Crystal	Space group	Case	Method	Atomic volume [Å³ per atom]	measured
CoPtW2P4	P-3m1	-	DFT-r2SCAN	14.1	-
WCu4Al	Cmmm, No. 65	-	optB88-vdW	13.1	-
MgCuZnCdSe4	I-4	at 2 GPa	GAM	25.5	-
K6Zn3O	C2/m	-	MACE-MPA-0 (machine-learned potential)	38.2	-
HfRhPt	Imm2, No. 44	-	r2SCAN+SOC	16.5	-
Cs3K2AuSb2	R-3m, No. 166	-	DFT-r2SCAN	41.4	-
Sr2La2O2Te3	C2/m, No. 12	-	DFT-r2SCAN	29.9	-
Ga2Se2Te	I41md	-	HSEsol	28.1	volume 28.26 Å³/atom (diffraction)
Hf2WSe4Te2	P3m1	-	rVV10	25.9	-
Zr2TiNbGe2	P-4m2	-	MACE-MPA-0 (machine-learned potential)	18.4	-
K2Zn2STe2	C2/m, No. 12	-	PET-OMAD-S (machine-learned potential)	29.0	-
AlB2N3	P3m1, No. 156	-	DFT (LDA)	7.2	-